Calculated properties

In experiments on unstrained Zn2CuAu (Fm-3m), the volume is 14.38 Å³/atom (diffraction). Calculations on Zn2CuAu in Pmmn, orthorhombic (under biaxial strain of -1.6% in the (001) plane) with r2SCAN meta-GGA yield an atomic volume of 14 Å^3/atom.
Calculations on PtAg2Sr2O2Se2 in I4/mmm, tetragonal with r2SCAN meta-GGA yield an elastic stiffness coefficient c33 of 89.81 GPa, an elastic stiffness coefficient c44 of 23.55 GPa, a Hill-averaged Poisson ratio of 0.315, a polycrystalline longitudinal elastic wave velocity vl of 4.070 km/s, a speed of sound (shear waves, polycrystal) of 2.114 km/s and a ΘD (elastic) of 263.0 K.
Calculations on ZnAg2SiS2Se2 in C2, monoclinic with SCAN0 yield a calculated smallest direct gap of 2.866 eV.
Calculations on Ge2Cu3ZnO6 in P4mm, tetragonal (at the lattice parameters of Ge2Sn3ZnO6) with DFT-LDA yield a density of states within about 0.4 eV of the Fermi energy of 0.279 states/eV per atom and a spin polarisation near the Fermi level of -7.07 %.
With DFT-LDA, we obtain for MnAgS2 in P63/mmc, hexagonal a density of states within about 0.2 eV of the Fermi energy of 0.394 states/eV per atom, a spin polarisation near the Fermi level of -57.16 % and a largest atomic spin magnetic moment of 1.944 Bohr magnetons.
With rev-vdW-DF2, we obtain for COS in R3m, rhombohedral (P = 4.5 GPa) an atomic volume of 16 Å^3/atom.
With vdW-DF-cx, we obtain for AgLa2Si2 in C2/m, monoclinic (remark: doubtful: it includes the strain energy of another functional's geometry) a formation enthalpy of -0.6 eV/atom.
Calculations on AlGaBSb3 in Cm, monoclinic (P1-ordered, unlike-pair fraction 57%) with DFT (PBEsol) yield a relative energy E_rel (reference: Cm ordering) of 25.08 meV per atom.
With r²SCAN-L, we obtain for AlGa2BiN4 in I-4, tetragonal an electron effective mass m* of 0.57 m_0.
Calculations on Ti2CoPd in P4/mmm with MACE-MPA-0 (machine-learned potential) yield an atomic volume of 14 Å^3/atom.
With HISS, we obtain for C10H14O4Pt in P-1, triclinic (remark: doubtful) a mh* (harmonic average over directions) of 1.926 m_0.
With DD-RSH-CAM, we obtain for C6H6Cl6FeO9Ru2 in P-1, triclinic (P = 1.5 GPa) a largest atomic spin magnetic moment of 3.659 Bohr magnetons.
Calculations on Zr2NbWS8 in Imm2 with HSE06+D3(BJ) yield an atomic volume of 19 Å^3/atom.
Calculations on AuMgRbTe2 in Cmme, orthorhombic with r2SCAN meta-GGA yield an a-axis lattice constant of 6.821 Å, a b lattice parameter of 15.28 Å, a c lattice constant of 6.639 Å, a mass density of 5.393 g/cc and an avg. NN distance rNN of 2.893 Å.
Calculations on RhCu3Nb4 in Pmmm, orthorhombic (at the lattice parameters of Nb4Ir3Rh) with r2SCAN meta-GGA yield an avg. NN distance rNN of 2.792 Å and an average distance from the Cu site to its 12 nearest neighbors of 2.816 Å.
As measured, V2Lu2O7 (Fd-3m) at ambient pressure has an ordered moment of 0.97 μB (powder, for V, 5 K, SQUID saturation moment per V). Calculations on pyrochlore V2Lu2O7 in Fd-3m, cubic (P = 4 GPa) with r2SCAN meta-GGA yield a density of states within about 0.4 eV of the Fermi energy of 0.226 states/eV per atom, a spin polarisation near the Fermi level of 99.97 % and a largest atomic spin magnetic moment of 1.007 Bohr magnetons.